| Formula | Space group | Case | Method | Remark | Result | experimental value |
|---|---|---|---|---|---|---|
| (110)-oriented Cu₂SiSeTe₂ surface | Cmc2₁ | d_slab = 12.1 Å | r2SCAN | - | calculated electronic band gap 0.34 eV | - |
| chalcopyrite-type ZnSiP₂ | - | substitutional Rh impurity at the Zn site, 1 in every 8 substituted | PBEsol | doubtful | cell spin magnetic moment 0.202 μ_B; maximum local spin moment 0.053 μ_B | - |
| AgCu2 | P-3m1 | Au substituting for Ag, 1 in 9 | SG4 | doubtful: it includes the strain energy of another functional's geometry | ΔE_sub -0.29 eV | - |
| ZnCd₆MgSe₈ | I4̄m2 | neutral H in an interstitial position, 32-site supercell, all Δμ = 0 relative to the elemental phases | HSE06 | doubtful: it includes the strain energy of another functional's geometry | formation enthalpy 2.23 eV | - |
| HfTlS₂F | P2₁/m | neutral vacancy on the Hf sublattice, 30-site supercell, all Δμ = 0 relative to the elemental phases | r²SCAN+SOC | doubtful: it includes the strain energy of another functional's geometry | formation enthalpy 9.59 eV | - |
| (010)-oriented WTiB₂ surface | Pmc2₁ | d_slab = 13.4 Å | HSE06 | - | workfunction 4.47 eV | - |
| (100)-oriented In₂Ag₂Au₃ surface | C2/m | d_slab = 11.8 Å | MS-PBEl | - | near-Fermi-level density of states (DOS, window half-width ≈ 0.2 eV) 0.270 states/eV per atom | - |
| Mn₂YGeSi | - | (100)-oriented film, thickness ≈ 8 Å | PBEsol | - | cell length a 3.864 Å; unit-cell edge length b 10.44 Å; mean nearest-neighbour distance 2.454 Å; geometric thickness (center to center of the outermost atoms) 6.062 Å | - |
| InZr₄C₂S | P6̄m2 | neutral vacancy on the S sublattice, cell size N_atoms = 32 | r2SCAN | - | average displacement of first-nearest-neighbor atoms away from the defect site -0.002 Å; largest displacement magnitude among host-lattice atoms 0.033 Å | - |
| CuFrF₃ | I4/mcm | - | PBEsol | - | calculated largest eigenvalue gap in the neighborhood of the Fermi level 2.858 eV; calculated ε(lowest unoccupied) − ε(highest occupied) 0.000 eV | - |
| Li₂RbCsSiO₄ | P1̄ | - | r2SCAN | - | ρ 4.021 g/cm3; mean nearest-neighbour distance 1.991 Å; cell length a 5.527 Å; unit-cell edge length b 5.737 Å; c lattice constant 8.811 Å; avg. distance from Rb to its 5 NNs 2.925 Å | - |
| WGe₂ | - | (101)-oriented film, approximately 12 Å thick, with As on the outermost Ge sites | r2SCAN | - | workfunction 4.82 eV | - |
| AlGa₄As₃Sb₂ | Cm | neutral vacancy on the As sublattice (next to 1 Al and 3 Ga), 30-site supercell, all Δμ = 0 relative to the elemental phases | vdW-DF | doubtful: it includes the strain energy of another functional's geometry | formation enthalpy 2.51 eV | - |
| Sc8Ta | I4/mmm | (001) surface, 4.5 Å film | r²SCAN+SOC | - | surface energy σ 1.19 J/m^2 | - |
| MoYN₃ | C2/c | substitutional Ta impurity at the Mo site, 1 in every 8 substituted | HSE06 | - | calculated largest eigenvalue gap in the neighborhood of the Fermi level 1.762 eV; calculated ε(lowest unoccupied) − ε(highest occupied) 1.144 eV; cell spin magnetic moment 1 μ_B; maximum local spin moment 0.602 μ_B | - |
| Ti2WMoS8 | Imm2 | - | HSE06+D3(BJ) | doubtful: the average over energy may be far from the value at the Fermi level itself, and can even change the other way | near-Fermi-level density of states (DOS, window half-width ≈ 0.4 eV) 0.173 states/eV per atom | - |
| Al₂CuCo₃ | P4mm | neutral vacancy on the Al sublattice (next to 4 Al, 9 Co and 1 Cu), cell size N_atoms = 24 | r2SCAN | - | near-Fermi-level density of states (DOS, window half-width ≈ 0.4 eV) 0.701 states/eV per atom; spin polarization ratio near the Fermi energy -53.65 %; cell spin magnetic moment 17.22 μ_B; maximum local spin moment 1.706 μ_B | - |
| demicheleite-(Cl) (BiSCl) | - | substitutional Ge impurity at the Bi site, 1 in every 8 substituted | HSE06+D3(BJ) | doubtful | calculated largest eigenvalue gap in the neighborhood of the Fermi level 1.421 eV | undoped BiSCl (Pnma): band gap = 1.9 eV (powder) |
| K₂HZnSbS₄ | P1̄ | substitutional Sr impurity at the K site (9-fold site), 1 in every 8 substituted | PET-MAD-S 1.6 (machine-learned potential) | - | ΔE_sub -1.32 eV | - |
| (110)-oriented BiCa₂As surface | P4/mmm | d_slab = 12.5 Å | r2SCAN | - | workfunction 3.60 eV | - |
| HgAg₄Ge₂S₇ | Cc | - | LDA | - | formation energy per atom -0.32 eV/atom | - |
| GaPdRu₂Sc₄ | R3̄m | - | HSEsol | - | near-Fermi-level density of states (DOS, window half-width ≈ 0.2 eV) 0.301 states/eV per atom | - |
| AlZrTaO6 | P42nm | - | r²SCAN+D3(BJ)-ATM | - | formation energy per atom -3.35 eV/atom | - |
| Pt₂Ge | P31m | substitutional Au impurity at the Pt site (11-fold site), 1 in every 18 substituted | r²SCAN+rVV10 | - | near-Fermi-level density of states (DOS, window half-width ≈ 0.4 eV) 0.159 states/eV per atom | - |